{"compound": "TiMo3CN3", "space_group": "P3m1", "method": "LDA", "density of states within about 0.4 eV of the Fermi energy [states/eV per atom]": 0.454}
{"compound": "monoclinic Al6AsPN4", "space_group": "Cm", "method": "PBE", "formation enthalpy [eV per atom]": -0.96}
{"compound": "TiSi2-type titanium digermanide", "method": "r²SCAN", "a [angstrom]": 5.044, "lattice parameter b [angstrom]": 8.623, "cell length c [angstrom]": 8.736, "measured": "a = 8.618, b = 5.037, c = 8.796 Å (powder XRD, on the paper's own axes)"}
{"compound": "tetragonal BaCuSbF", "space_group": "P4/nmm", "system": "(100) surface plane, 6.8 Å thick layer", "method": "PBEsol+D3(BJ)", "remark": "doubtful: it includes the strain energy of another functional's geometry", "γ_surf [J/m²]": 1.05}
{"compound": "Al3GaO6", "space_group": "R3", "system": "Sn substituting for Al (site 2 of 3), 16.7% Sn", "method": "LAK", "remark": "doubtful", "M_tot per cell [μ_B]": 0.047, "largest atomic spin magnetic moment [μ_B]": 0.018}
{"compound": "tetragonal BaMgSi", "space_group": "P4/nmm", "system": "(100) surface plane, 11.5 Å thick layer", "method": "WC", "remark": "doubtful: it includes the strain energy of another functional's geometry", "γ_surf [J/m²]": 0.86}
{"compound": "In2GaSe3", "space_group": "Cm", "system": "sheet, 1 layer", "method": "PBE+D3(BJ)", "energy of cleavage [J/m²]": 0.31}
{"compound": "InAlBAs3", "space_group": "P3m1", "system": "Hg substituting for In, 1 in 4", "method": "rev-vdW-DF2", "remark": "doubtful: it includes the strain energy of another functional's geometry", "substitution energy E_sub [eV]": 0.69}